First-principles data

MACE-MPA-0 (machine-learned potential) run on tetragonal CaTiO3 (I4/mcm), +1.5% uniaxial strain along [110] finished: mean atomic volume = 11.6 A^3/atom; vs measured: unstrained CaTiO3 (I4/mcm): volume = 11.76 Å³/atom (298 K, diffraction)
SevenNet-0 (machine-learned potential) run on CuIrWTi (Pm) (remark: doubtful: it relaxed to a cell whose proportions differ from the given one's by over 8%) finished: lowest optical phonon frequency at Γ (imaginary shown as negative) = 63.23 1/cm
GGA-PBEsol run on Ni2NbZrSi4 (P4mm) finished: formation energy per atom = -0.70 eV per atom
BEEF-vdW run on AlIn2Cd3 (Cmmm), -1.2% (001) biaxial strain finished: DOS near EF (about ±0.2 eV) = 0.379 states/eV per atom
HSE06 run on SnCs2F6 (Fm-3m) finished: computed minimum vertical band gap = 8.164 eV
HSE06 run on Fe2Ni9Pb (P4/mmm), on the lattice of Fe2Ni9Ge finished: computed band gap = 0.00 eV
MACE-MPA-0 (machine-learned potential) run on PtCo6Rh (P-6m2) finished: bulk elastic modulus = 216 GPa
PBEsol+SOC run on alpha-oxygen (O) finished: largest atomic spin magnetic moment = 0.806 Bohr magnetons, maximum absolute m_orb over all atomic sites = 0.001 Bohr magnetons
optB88-vdW run on Cu2Ni3Co (P-3m1) finished: net magnetic moment μ = 0.51 μB/atom
r²SCAN run on Al3Ga2BAs6 (Cm), +1.2% (010) biaxial strain finished: unit-cell edge length a = 20.56 Å, lattice constant b = 3.884 Å, unit-cell edge length c = 6.883 Å, theoretical density = 4.355 g cm⁻³, mean distance to the closest neighbouring atom = 2.345 Å, smallest first-neighbour distance of arsenic = 2.139 Å
MS2 run on hcp Zn (P63/mmc) finished: DOS near EF (about ±0.2 eV) = 0.174 states/eV per atom, ⟨vF⟩ = 14.91 10⁵ m/s
r²SCAN run on AuNi2Zr5 (P-4m2) finished: theoretical density = 8.602 g cm⁻³, mean distance to the closest neighbouring atom = 2.698 Å, unit-cell edge length a = 5.259 Å, unit-cell edge length c = 5.377 Å, ⟨d⟩ from the Au site to its 2 NNs = 2.688 Å